compound; symmetry; case; functional; remark; result; observed
zinc-blende GaN; F-43m; -1.2% biaxial strain in the (001) plane; GGA-PBEsol; -; "volumetric mass density 6.188 g/cc; mean nearest-neighbour distance 1.940 Å; shortest Ga–neighbor distance in the first coordination shell 1.940 Å; longest Ga–X distance (X = first-shell neighbor) 1.940 Å; out-of-plane strain ε⊥ for the (001) orientation 1.278 %"; unstrained GaN (zincblende, F-43m): density 6.095 g/cm³
orthorhombic strontium copper oxide (Sr2CuO3); Immm, #71; under biaxial strain of -2.4% in the (001) plane, other dimensions fixed; GGA-PBE; -; "mean nearest-neighbour distance 2.140 Å; shortest Cu–neighbor distance in the first coordination shell 1.941 Å; longest Cu–X distance (X = first-shell neighbor) 1.973 Å"; -
tetragonal ordered Hg0.8Zn0.2Te; I-4m2, #119; under biaxial strain of +2.25% in the (110) plane, other dimensions fixed; PET-OMAD-S (machine-learned potential); -; "E_strained − E_unstrained 8.938 meV atom⁻¹; mean in-plane stress (negative in compression) 1.817 GPa"; -
hexagonal MgCo6Ge3Si3; P-6m2, #187; under 3 GPa; optB88-vdW; -; DOS within ~0.4 eV of EF 0.505 states/eV per atom; -
orthorhombic Cu-Ga-Pb compound Cu6GaPb; Pmm2, #25; -; r2SCAN+D3(BJ); doubtful: it includes the strain energy of another functional's geometry; formation energy 0.06 eV atom⁻¹; -
tetragonal magnesium manganese telluride (MgMn3Te4); P-4m2, #115; -; GGA-PBE; doubtful: it includes the strain energy of another functional's geometry; formation energy -0.29 eV atom⁻¹; -
InAl2GaSe6; -; sheet, +3.6% biaxial strain in its plane; HSE; doubtful; ionization potential (IP) 6.59 eV; -
cubic Co-Pt compound CoPt; Pm-3m, #221; -; SevenNet-l3i5 (machine-learned potential); without LO-TO splitting; top zone-centre optical mode 196 1/cm; -
AlB5N3P3; P3m1; -; DFT-LDA; -; average volume per atom 10.5 Å³/atom; -
Ge4SSe3; Pm; -; rev-vdW-DF2; -; calculated minimum direct band gap 0.986 eV; -
KB12Si; P4/mmm; -; GGA-PBEsol; -; formation energy 0.22 eV atom⁻¹; -
HgZnSeTe; R3m; +1.2% biaxial strain in the (0001) plane; PET-OMAD-S+D3(BJ) (machine-learned potential); without LO-TO splitting; top zone-centre optical mode 216 1/cm; -
cubic BaF2; Fm-3m; -; r2SCAN+D3(BJ); -; effective mass of electrons 0.50 mₑ; -
AuInPCl; Pmn21; -; PBE+D3(BJ); -; formation energy -0.19 eV atom⁻¹; -
rhombohedral AgBiSe2; -; -; GGA-PBEsol; -; average volume per atom 23.8 Å³/atom; volume 24.77 Å³/atom (diffraction)
orthorhombic Nb2CSi; Pmmn, #59; under 3 GPa; r²SCAN; -; average volume per atom 14.0 Å³/atom; -
trigonal Ga4Al2N5As; P3m1, #156; -; SevenNet-0 (machine-learned potential); -; average volume per atom 13.1 Å³/atom; -
monoclinic copper aluminum tungsten oxide (CuAlW2O8); P2, #3; -; GGA-PBEsol; -; "volumetric mass density 7.830 g/cc; mean nearest-neighbour distance 1.878 Å; lattice parameter a 4.546 Å; lattice parameter b 5.571 Å; c-axis length 4.909 Å; β (conventional cell) 90.46 °"; -
rock salt ScS; -; -1.5% (110) biaxial strain; GGA-PBEsol; -; "volumetric mass density 3.806 g/cc; mean nearest-neighbour distance 2.538 Å; shortest S–neighbor distance in the first coordination shell 2.538 Å; longest S–X distance (X = first-shell neighbor) 2.574 Å; out-of-plane strain ε⊥ for the (110) orientation 1.265 %"; unstrained ScS (Fm-3m): density 3.59 g/cm³ (pycnometry)
rhombohedral yttrium indium oxide (YInO3); R3c, #161; -; GGA-PBEsol; -; B0 150 GPa; -
hexagonal NbPBr; P-6m2, #187; -; GGA-PBE; doubtful: it includes the strain energy of another functional's geometry; formation energy -0.34 eV atom⁻¹; -
tetragonal SrC2; -; -1.5% [110] uniaxial strain; r²SCAN; without LO-TO splitting; top zone-centre optical mode 1907 1/cm; unstrained SrC2 (I4/mmm): highest zone-centre phonon 1850 cm⁻¹ (powder)
ordered SnS1.5Se0.5; -; 2D sheet, with the lattice vectors of Mo2S3Se; GGA-PBEsol; -; "mean nearest-neighbour distance 2.493 Å; out-of-plane distance between the outermost atoms 6.170 Å; mean bond length between the Sn site and its 6 nearest neighbours 2.599 Å"; -
trigonal ordered CdSe0.5Te0.5; P3m1, #156; -; HSE06@PBE; -; calculated Eg 0.83 eV; -
rhombohedral PbGe3SSe3; R3m, #160; -; GGA-PBEsol; -; effective mass of electrons 0.44 mₑ; -
double perovskite MgLa2TiO6; -; under 6 GPa; vdW-DF2; -; calculated minimum direct band gap 3.240 eV; -
tetragonal SnBi2S2Te2; I-4m2, #119; -; GGA-PBE; -; formation energy -0.13 eV atom⁻¹; -
Bi2OS2; P4/nmm; -; GGA-PBE; -; calculated minimum direct band gap 0.871 eV; band gap 0.99 eV (tetragonal layered, CeOBiS2 type, powder, diffuse reflectance)
LuBa2Cu3O6; P4/mmm; -1.6% biaxial strain in the (001) plane; GGA-PBEsol; doubtful: the average over energy may be far from the value at the Fermi level itself, and can even change the other way; DOS within ~0.4 eV of EF 0.336 states/eV per atom; -
Zr3NbTi4Si8; Pmm2; -; r²SCAN; -; DOS within ~0.4 eV of EF 0.519 states/eV per atom; -
tetragonal ordered Sn0.2Si0.8C; I-4m2, #119; -; PBEsol+D3; -; average volume per atom 11.4 Å³/atom; -
hexagonal Fe-Co-Pt compound FeCo2Pt; P-6m2, #187; -; GGA-PBEsol; -; "volumetric mass density 12.67 g/cc; mean nearest-neighbour distance 2.480 Å; lattice parameter a 2.618 Å; c-axis length 8.142 Å; mean bond length between the Pt site and its 12 nearest neighbours 2.628 Å"; -